Simulation summary

Compound; Symmetry; System; Functional; Remark; Result; measured
GaAlNAs; Cc; -; TM; -; energy of formation -0.50 eV per atom; -
CsCl-type RuSi; Pm-3m, No. 221; uniaxial strain ε = -3.6% along [111]; PET-OMAD-S (machine-learned potential); without LO-TO splitting; top optical phonon 333 cm⁻¹; -
MnFe2ZnN; P4/mmm, No. 123; ε_biax = +1% in the (110) plane; r²SCAN; without LO-TO splitting; top optical phonon 719 cm⁻¹; -
CsBr; P63/mmc; -; r²SCAN; -; static permittivity 5.3; CsBr (Pm-3m): static permittivity 6.38 (4.2 K)
TiIrAs; P-62m, No. 189; -; r²SCAN; -; energy of formation -0.74 eV per atom; -
GaSeH; P1, No. 1; -; MACE-MPA-0+D3(BJ) (machine-learned potential); "doubtful; without LO-TO splitting"; top optical phonon 4149 cm⁻¹; -
AgAl3As2Se2; P-4m2, No. 115; -; r²SCAN; -; "hole mass (harmonic mean over directions) 0.416 m_e; shear modulus (Hill average) 27.57 GPa; Young's modulus (Hill average) 72.71 GPa; elastic constant C11 119.5 GPa; elastic constant C12 28.83 GPa"; -
Y2VPO8; I-4m2; -; LDA; -; "hole mass (harmonic mean over directions) 4.167 m_e; shear modulus (Hill average) 59.00 GPa; Young's modulus (Hill average) 157.1 GPa; highest zone-centre vibration of the computed cell 1043 cm⁻¹; energy of mixing from YPO4 and YVO4 in the I41/amd structure 4.826 meV/atom; Poisson's ratio (Hill average) 0.331"; -